Calculated properties

Cs3Cd2F7 (P4/mmm)
functional: r²SCAN+rVV10
formation energy: -2.81 eV per atom

orthorhombic TiAlAc2O6 (Cmmm)
functional: r²SCAN+U
calculated band gap: 1.25 eV

tetragonal InRh2Sm2 (P4/mbm)
functional: DFT (r2SCAN)
remark: 4f moments left out
net magnetic moment: 0.00 μB per atom

orthorhombic Au2PbBaCl4F2 (Cmm2)
functional: DFT (r2SCAN)
density: 6.27 g/cm³
energy above competing phases: 45 meV/atom
cohesive energy: 3.65 eV/atom

trigonal BiAgP2Se6 (P-31c)
functional: r²SCAN+rVV10
volume: 26.0 Å³ per atom
experiment: BiAgP2Se6 (R-3): volume = 25.30 Å³/atom (293 K, diffraction)

orthorhombic CoTaB2 (Pnma), spin polarisation off
functional: DFT (r2SCAN)
density: 11.56 g/cm³
cohesive energy: 6.88 eV/atom
states at Fermi level: 0.33 per eV per atom

As2O2Cl6 (C2/m)
functional: r²SCAN+rVV10
formation energy: -0.82 eV per atom

NaH2S2O7F (P-1)
functional: r²SCAN+rVV10
formation energy: -1.55 eV per atom

Li5AlS4 (P21/m)
functional: r²SCANh
formation energy: -1.52 eV per atom

monoclinic Co2Gd2Ba4O11 (Cm)
functional: DFT (r2SCAN)
largest atomic moment: 6.77 μB
magnetisation: 0.15 T

ThCr2Si2-type Co2SrSi2
functional: DFT (r2SCAN)
bulk modulus: 82 GPa

RaThBr6 (R-3)
functional: HSE06 with spin-orbit coupling
calculated band gap: 4.82 eV